Simulation summary

PBEsol predicts that CuRh3 (space group Pm-3m) has a ΔEf of 0.12 eV/atom.
PBEsol gives intermetallic Hf2Ni (space group I4/mcm) a phonon-limited basal-plane resistivity at room temperature of 124.1 μΩ-cm, a ρc (phonon-limited, 300 K) of 98.69 μΩ-cm, a total EPC strength λ of 0.584 and a mean free path le of conduction electrons at room temperature of 2.179 nm.
PBE+SOC predicts that zinc telluride has an atomic volume of 30.3 Å3/atom. In the lab, it shows a volume of 28.22 Å³/atom (diffraction).
r²SCAN gives PtCuAl3 (space group P3m1) an atomic volume of 15.4 Å3/atom.
PBEsol predicts that α2-trititanium aluminide has an elastic constant C44 of 58.99 GPa, a Poisson's ratio νH in the Hill approximation of 0.288, an aggregate compressional wave velocity VP of 6.772 km/s, a speed of sound (shear waves, polycrystal) of 3.697 km/s and a Debye temperature derived from elastic moduli of 486.2 K. Experiment gives Ti3Al (P63/mmc) a C44 of 64.1 GPa (single crystal, rectangular parallelepiped resonance), a Poisson's ratio of 0.31 (polycrystal, 298 K) and a Debye temperature of 495 K (polycrystal, calorimetric, specific heat).
r²SCAN gives alpha-thallium an atomic volume of 30.1 Å3/atom. Experiment gives it a volume of 28.04 Å³/atom (5 K, diffraction).
PW91 predicts that tungsten has a density of states within about 0.4 eV of the Fermi energy of 0.478 states/eV per atom.
GW (G0W0 from PBEsol) gives B2NP (space group Amm2) (-1.5% uniaxial strain along [100]) a calculated direct gap Eg,dir of 2.015 eV.
SCAN predicts that cadmium telluride ((001) plane strained biaxially by +1%) has a calculated direct gap Eg,dir of 0.941 eV. When unstrained CdTe (sphalerite, F-43m) is measured, the band gap is 1.5 eV (at Γ).
SevenNet-l3i5 (machine-learned potential) gives tantalum niobium carbide (TaNbC2) (space group P-6m2) (remark: without LO-TO splitting) a highest optical phonon frequency at Γ of 723 1/cm.
CHGNet 0.3.0 (machine-learned potential) gives scandium aluminum nitride (ScAlN2) (space group P4/mmm) ([110] axis strained uniaxially by -1%) an atomic volume of 10.1 Å3/atom.
HSE06@PBE gives Nowotny–Juza lithium zinc phosphide a calculated direct gap Eg,dir of 2.620 eV.
r2SCAN+D4 predicts that magnesium oxide ([110], [001] shear strain component = +4.5%) has an energy difference ΔE with respect to the unstrained lattice of 9.270 meV per atom and a shear stress of 7.210 GPa.
GW (G0W0 from PBE) predicts that gallium aluminum nitride (Ga2AlN3) (space group P-3m1) (keeping the Sc2AlN3 lattice) has a calculated band gap Eg of 1.60 eV. As measured, Ga2AlN3 (alloy, P63mc) has a band gap of 4.09 eV (film, photoluminescence peak).
r²SCAN predicts that titanium tungsten tantalum carbide (TiWTaC) (space group P-6m2) has a theoretical density of 12.50 g cm⁻³, an average nearest-neighbour interatomic distance of 2.320 Å, a unit-cell parameter a of 2.971 Å, a unit cell dimension c of 14.76 Å and a mean distance between the tantalum site and the 12 closest atoms of 2.989 Å.
HSE06@PBE gives GeC (space group R-3m) (+2.4% uniaxial strain along [0001], other dimensions held) a calculated direct gap Eg,dir of 2.691 eV.